HgHO [C2/m] by rev-vdW-DF2 (remark: without LO-TO splitting) → ω_max(Γ) 4165 cm⁻¹
C7H10O5 [P21], at 0.5 gigapascals by r2SCAN+D3(BJ) (remark: without LO-TO splitting) → ω_max(Γ) 3316 cm⁻¹
Li3PO4 [Pnma], +1% biaxial strain in the (010) plane by DFT-PBEsol (remark: without LO-TO splitting) → ω_max(Γ) 1119 cm⁻¹ [expt.: unstrained Li3PO4 (Pnma): highest zone-centre phonon 1153 cm⁻¹ (powder, infrared absorption)]
BaFScSn [P4/nmm] by vdW-DF3-opt2 (remark: without LO-TO splitting) → ω_max(Γ) 224 cm⁻¹